| Formula | Symmetry | System | Functional | Remark | Highest Γ-point phonon frequency [cm⁻¹] | expt. |
|---|---|---|---|---|---|---|
| YScGaN₃ | Cmmm | - | PET-OMat-S (machine-learned potential) | without LO-TO splitting | 710 | - |
| Ba₂TiPbO₆ | P4/mmm | - | SevenNet-0 (machine-learned potential) | without LO-TO splitting | 619 | - |
| MnGa₂SnO₆ | P-6m2 | - | PET-OMat-S (machine-learned potential) | without LO-TO splitting | 684 | - |
| SrCa₃F₈ | Pm-3m | +3% strain applied along the [111] axis | DFT (PBEsol) | without LO-TO splitting | 388 | - |
| CaF2-type NiSi₂ | - | +2% strain applied along the [111] axis | DFT (PBE) | without LO-TO splitting | 313 | - |
| B20 CoGe | - | P = 6 GPa | DFT-LDA | without LO-TO splitting | 318 | - |
| kotulskite (PdTe) | P6₃/mmc | - | DFT (PBEsol) | without LO-TO splitting | 186 | - |
| Al2PSb | R3m | - | DFT (PBEsol) | without LO-TO splitting | 414 | - |
| Cu₂AlSe₂ | I4/mmm | at the lattice parameters of Cu₂TlSe₂ | PET-OMat-S (machine-learned potential) | without LO-TO splitting | 173 | - |
| ZrSi₅N₈ | I-4 | - | PET-OMat-S (machine-learned potential) | without LO-TO splitting | 939 | - |
| CsCl-type RuSi | Pm-3m | - | DFT (PBE) | without LO-TO splitting | 222 | - |
| ThRu₂Si₂ | I4/mmm | - | PET-OMat-S (machine-learned potential) | without LO-TO splitting | 379 | - |
| Fe₃Co₂Ni₂ | Cm | - | EAM (force field) | without LO-TO splitting | 298 | - |
| ZrSiO4 | Cmmm | - | DFT (PBEsol) | without LO-TO splitting | 834 | ZrSiO4 (zircon, tetragonal, I41/amd): highest zone-centre phonon 1008 cm⁻¹ (Raman spectroscopy) |
| GaBP₂ | P3m1 | under biaxial strain of -1% in the (0001) plane | SevenNet-0 (machine-learned potential) | without LO-TO splitting | 604 | - |
| Ge₃Si | P-4m2 | - | PET-OMat-S (machine-learned potential) | without LO-TO splitting | 382 | - |